DFT results

r2SCAN+U fit to orders, Monte Carlo run on NiF3 (space group R-3) finished: Curie point from a fit to magnetic orderings = 83 K
r2SCAN+rVV10 run on titanyl fluoride (TiOF2) (space group P4mm, no. 99) finished: bulk modulus K = 108 GPa
PBE0 run on Na3RhH4 (space group I4/mmm) finished: ΔH_f = -0.4 eV/atom
r2SCAN+rVV10 run on PbBa3S4 (space group Pmmm, no. 47) finished: ΔH_f = -2.0 eV/atom
DFT (r2SCAN) run on tetragonal YOCl (space group P4/nmm) finished: ΔH_f = -3.4 eV/atom; vs expt.: formation enthalpy = -3.472 eV/atom (powder, 298 K, solution calorimetry in 4 N HCl)
r2SCAN+rVV10 with independent particles and HSE06's gap, where absorption reaches 1 per μm run on Zn2HgCl6 (space group C2/m, no. 12), gap: HSE06, wavelength: 589, thickness: 500 (remark: by direct transitions alone, 0.45 eV above the indirect gap) finished: E(α = 1 μm⁻¹) = 4.69 eV
PBEsol+DMFT at 600 K, paramagnetic run on V2La2O3Te2 (space group I4/mmm, no. 139), double counting: following, kelvin: 600 finished: calculated energy gap of the paramagnetic state from dynamical mean-field theory = 0.8 eV, DMFT long-time local moment along one axis in the paramagnetic state, maximum over sites = 2.8 μ_B, largest DMFT instantaneous local moment m_inst along the spin quantisation axis = 2.98 μ_B
DFT (r2SCAN) run on ZnLi2O2 (space group I212121, no. 24) finished: ΔH_f = -1.8 eV/atom
r2SCAN+U run on VMn2O4 (space group I41/amd, no. 141) (remark: the magnetic order is undecided) finished: maximum local magnetic moment = 4.19 μ_B, net magnetization = 0.15 T, energy advantage of parallel spin alignment over the best alternative arrangement = -18 meV per magnetic atom
DFT (r2SCAN) run on MnCoSe2 (space group R3m, no. 160) finished: ΔH_f = -0.6 eV/atom
r2SCAN+D4 run on NH4PCl4 (space group P-1, no. 2) finished: volume = 18 A^3/atom
DFT (r2SCAN) run on Si2BON3 (space group R32) finished: volume = 12 A^3/atom
r2SCAN+rVV10 run on AuAg4SbTe4 (space group Cc, no. 9) finished: total magnetic moment per atom = 0.0 μB per atom
r2SCAN+rVV10 run on Pd2BaSbF (space group P4/nmm, no. 129) finished: density ρ = 7.17 g/cm3, cohesive energy E_c = 4.37 eV/atom, electronic density of states at the Fermi level N(E_F) = 0.254 per eV per atom
r2SCAN+rVV10 run on B3Se2S3I4 (space group P2/m) finished: density ρ = 3.59 g/cm3, energy relative to competing phases = 43 meV atom⁻¹, cohesive energy E_c = 3.49 eV/atom
hybrid DFT (HSE06) run on alpha-nitrate of potash (space group Pnma, no. 62) finished: calculated smallest valence-to-conduction band separation at the same k-point = 4.96 eV